Computed values

When CuLiCl$_2$ (space group P4/mmm, tetragonal) is calculated with PET-MAD-S 1.6 (machine-learned potential), the atomic volume is 16.5 Å³ per atom.
When Ga$_2$O$_3$ (space group R3m, rhombohedral) (on the lattice of Al2O3) is calculated with HSEsol, the calculated direct band gap is 4.890 eV. Measurements on unstrained Ga2O3 (β, monoclinic, C2/m) find a smallest direct gap of 4.76 eV.
When ilmenite-type MnSnO3 (space group R-3) is calculated with PBE0, the magnetic moment per atom is 0.00 μ_B/atom.
We ran r²SCAN on BaHgFeAs2 (space group F222) and found that its largest atomic spin magnetic moment is 3.181 μ_B.
We ran PET-OMat-S (machine-learned potential) on WZrCuO$_6$ (space group P4$_2$nm, tetragonal) (+2% biaxial strain in the (110) plane, other dimensions held) and found that its E(ε) − E(0) is 10.07 meV per atom and its mean in-plane normal stress in the tension-positive convention is 6.239 GPa.
When MoWN (space group P2/m, monoclinic) is calculated with r²SCAN, the shortest W–neighbor distance in the first coordination shell is 2.140 angstrom and the maximum first-shell W–neighbour separation r$_{max}$ is 2.153 angstrom.
When wurtzite MgO (space group P63mc) is calculated with PBEsol, the Hill shear modulus is 41.07 GPa, the VRH Young's modulus is 110.0 GPa, the elastic tensor component C$_{11}$ is 195.3 GPa, the elastic tensor component C$_{12}$ is 104.2 GPa and the elastic tensor component C$_{13}$ is 99.88 GPa. Experiment gives MgO (Fm-3m) a shear modulus of 131 GPa. Experiment gives MgO (cubic, Fm-3m) a Young's modulus of 320 GPa.
We ran SevenNet-0 (machine-learned potential) on CrMo$_2$Zr$_3$N$_6$ (space group P3m1, trigonal) (remark: not the ground state) and found that its wavenumber of the lowest-lying optical phonon at the Brillouin zone centre (negative if imaginary) is -95.71 cm⁻¹.
We ran LDA on NiPdPt$_2$Si$_4$ (space group Pm, monoclinic) (remark: doubtful: it includes the strain energy of another functional's geometry) and found that its E$_f$ is -0.67 eV per atom.
When Cd3SSe2 (space group I-4m2) is calculated with PBE, the incompressibility is 48 GPa.
We ran PBEsol on Al$_3$PAs$_2$ (space group Imm2, orthorhombic) (-1% uniaxial strain along [010]) and found that its a-axis lattice constant is 3.967 angstrom, its unit cell dimension b is 11.77 angstrom, its c-axis length is 5.628 angstrom, its density is 3.308 g/cm3, its mean nearest-neighbour distance is 2.396 angstrom and its shortest Al–neighbor distance in the first coordination shell is 2.366 angstrom.
We ran PET-OMat-S (machine-learned potential) on Re$_2$MoTi (space group Fm$\bar{3}$m, cubic) (on the lattice of TiMoMn2) and found that its wavenumber of the lowest-lying optical phonon at the Brillouin zone centre (negative if imaginary) is 219.8 cm⁻¹.